Calculated properties

Task: estimate the r2SCAN result for C<sub>3</sub>Ta<sub>2</sub>V (space group C2/m).
Answer: bulk modulus 296 GPa

Q: What does HSE06 give for MgO<sub>6</sub>Sr<sub>2</sub>Te (space group C2/m)?
A: The calculated least direct gap is 4.71 eV and the calculated band gap with spin-orbit coupling is 4.71 eV.

Task: estimate the r2SCAN (on a learned potential's structures, which DFT didn't relax again where its forces were small, with any size correction from that potential's own relaxations) result for Al<sub>3</sub>O<sub>7</sub>SmSr (space group Cmm2) (remark: here with no correction for the supercell's size).
Answer: migration barrier for interstitial H along the easiest path 0.814 eV

Q: What does r2SCAN give for As<sub>2</sub>Co<sub>2</sub>Nd (space group I4/mmm) (remark: 4f moments left out; the magnetic order is undecided)?
A: The largest atomic moment is 0.98 μB, the magnetisation is 0.26 T, the size of the spin polarisation at Fermi level is 2 % and the lead of parallel spins over the best other order is 0.0 meV per magnetic atom.

Task: estimate the r2SCAN+rVV10 result for BiSc3S6 (space group P21/m).
Answer: density 4.29 g/cm³, energy above competing phases 35 meV/atom and cohesive energy 5.10 eV/atom

Q: What does r2SCAN+rVV10 give for the (1 1 0) surface of ordered ZnTe<sub>0.75</sub>Se<sub>0.25</sub> (space group P-43m)?
A: The semilocal electron affinity is 3.80 eV and the semilocal ionisation energy is 5.44 eV.

Task: estimate the r2SCAN result for the (0001) surface of Ho<sub>6</sub>NpO<sub>12</sub> (space group R-3).
Answer: surface energy 0.9 J/m²

Task: estimate the r2SCAN+rVV10 result for F<sub>6</sub>O<sub>9</sub>Si<sub>2</sub>TiY<sub>4</sub> (space group Cmcm).
Answer: density 4.33 g/cm³, energy above competing phases -9 meV/atom and cohesive energy 6.76 eV/atom

Q: What does HSE06 give for Cu<sub>2</sub>GeMgSe<sub>4</sub> (space group I-42m)?
A: The calculated band gap is 1.2 eV.

Q: What does RPBE give for Pd<sub>3</sub>PtS<sub>4</sub> (space group P4<sub>2</sub>/m) (remark: +0.67 eV on another face)?
A: The adsorption energy of OH by RPBE is 0.47 eV.

Task: estimate the HSE06+D3 result for AgGaHg<sub>2</sub>Te<sub>4</sub> (space group I-42m).
Answer: calculated least direct gap 0.73 eV, calculated band gap with spin-orbit coupling 0.45 eV, density 7.22 g/cm³ and energy above competing phases 4 meV/atom

Q: What does revTPSS give for ordered TiGe<sub>0.5</sub>Si<sub>1.5</sub> (space group Pmmn)?
A: The energy of formation is -0.7 eV per atom.

Task: estimate the r2SCAN+rVV10 result for GeI<sub>8</sub>Pb<sub>3</sub> (space group R-3m).
Answer: calculated band gap 2.0 eV

Q: What does r2SCAN+U give for the (2 1 1) surface of GaMgO<sub>4</sub>V (space group P4<sub>1</sub>22) (remark: may be polar)?
A: The surface energy is 1.7 J/m².

Task: estimate the r2SCAN result for interstitial beryllium in alpha-niobium dioxide (remark: may include the filling of a band).
Answer: binding energy of one added Be atom 0.56 eV

Task: estimate the r2SCAN result for pyrite-type copper disulfide.
Answer: shear modulus 37 GPa and Young's modulus 98 GPa

Q: What does PBE0 give for Ba<sub>16</sub>Hf<sub>7</sub>O<sub>32</sub>Ti (space group P4/mmm)?
A: The density is 7.21 g/cm³ and the energy above competing phases is 7 meV/atom.

Task: estimate the r2SCAN+rVV10 result for AgCuZnSnTe4 (space group I-4).
Answer: density 6.00 g/cm³, energy above competing phases 25 meV/atom, cohesive energy 3.02 eV/atom and states at Fermi level 0.03 per eV per atom

Task: estimate the r2SCAN result for Co<sub>15</sub>Ge<sub>16</sub>Mg<sub>16</sub>Pd (space group I-42m).
Answer: volume 15 Å³ per atom

Q: What does r2SCAN give for double perovskite InO<sub>6</sub>Sr<sub>2</sub>Ta?
A: The volume is 13 Å³ per atom.
When InO6Sr2Ta (P21/c) is measured, the volume is 13.35 Å³/atom (diffraction).

Q: What does r2SCAN give for the (0001) surface of Cu<sub>6</sub>GaPd<sub>12</sub> (space group R-3) (remark: on (0001), O next to Cu, H to Pd)?
A: The barrier to splitting adsorbed H2O in r2SCAN is 0.96 eV, the barrier to splitting gaseous H2O in r2SCAN is 0.56 eV and the transition-state energy for splitting H2O in r2SCAN is 0.56 eV.

Q: What does r2SCAN give for In2Te (space group P-3m1)?
A: The shear modulus is 10 GPa and the Young's modulus is 26 GPa.

Task: estimate the r2SCAN+U+rVV10 result for the (1 1 1) surface of BiNiO<sub>4</sub> (space group I4<sub>1</sub>md) (remark: may be polar).
Answer: surface energy 1.2 J/m²

Q: What does r2SCAN give for C<sub>3</sub>Sc<sub>2</sub>Ta<sub>2</sub> (space group R-3m)?
A: The density is 8.56 g/cm³, the cohesive energy is 7.23 eV/atom and the states at Fermi level is 0.458 per eV per atom.